Computed values

When the point defect Si<sub>Ge</sub> in gamma-Mg<sub>2</sub>GeO<sub>4</sub> (on 1 of 8 sublattice sites) is calculated with HISS, the calculated maximum gap around the Fermi energy is 6.541 eV and the calculated energy of the lowest unoccupied state relative to the highest occupied state is 6.541 eV. Experiment gives Mg2GeO4 (spinel, Fd-3m) an optical gap of 5.1 eV (film, spectroscopic ellipsometry).
We ran CAM-B3LYP on AgKCsSb [P2<sub>1</sub>/m] and found that its calculated maximum gap around the Fermi energy is 4.064 eV and its calculated energy of the lowest unoccupied state relative to the highest occupied state is 4.064 eV.
We ran DFT-HSE06 on Pt<sub>2</sub>BaP<sub>3</sub> [P2<sub>1</sub>/c] and found that its calculated maximum gap around the Fermi energy is 0.524 eV and its calculated energy of the lowest unoccupied state relative to the highest occupied state is 0.524 eV.
When the neutral point defect V<sub>Zn</sub> (next to 4 Te) in ordered Hg<sub>0.25</sub>Zn<sub>0.75</sub>S<sub>0.25</sub>Te<sub>0.75</sub> [P3m1] (supercell size: 32 atoms) is calculated with DFT-HSE06, the calculated maximum gap around the Fermi energy is 0.748 eV and the calculated energy of the lowest unoccupied state relative to the highest occupied state is 0.000 eV.
When the point defect O<sub>F</sub> in LaSF [P-6m2] (on 1 of 18 sublattice sites) is calculated with DFT-PBEsol, the calculated maximum gap around the Fermi energy is 1.482 eV and the calculated energy of the lowest unoccupied state relative to the highest occupied state is 0.000 eV. Experiment gives undoped LaSF (P4/nmm) a band gap of 2.71 eV (powder, diffuse reflectance).
We ran DFT-HSE06 on the point defect Cu<sub>Ta</sub> in M-TaYO<sub>4</sub> [C2/c] (12.5% Cu doping) (remark: doubtful: a hybrid seldom loses a moment, so this one has probably kept a false state from its start) and found that its calculated maximum gap around the Fermi energy is 2.679 eV, its calculated energy of the lowest unoccupied state relative to the highest occupied state is 1.825 eV, its total magnetic moment per cell is 0.000 μ_B and its highest spin magnetic moment among all atomic sites is 1.014 μ_B. Experiment gives undoped TaYO4 (C2/c) a band gap of 5.0 eV (transmittance).
We ran B1WC on the point defect S<sub>O</sub> (site 3 of 4) in WBa<sub>2</sub>O<sub>5</sub> [Pnma] (on 1 of 20 sublattice sites) and found that its calculated maximum gap around the Fermi energy is 3.181 eV and its calculated energy of the lowest unoccupied state relative to the highest occupied state is 3.181 eV. Measurements on undoped WBa2O5 (Pnma) find a band gap of 3.9 eV (powder, UV-vis diffuse reflectance).
We ran DFT-HSE06 on ordered CaSn<sub>0.75</sub>Ge<sub>0.25</sub>N<sub>2</sub> [R-3m] and found that its calculated maximum gap around the Fermi energy is 2.552 eV and its calculated energy of the lowest unoccupied state relative to the highest occupied state is 2.552 eV.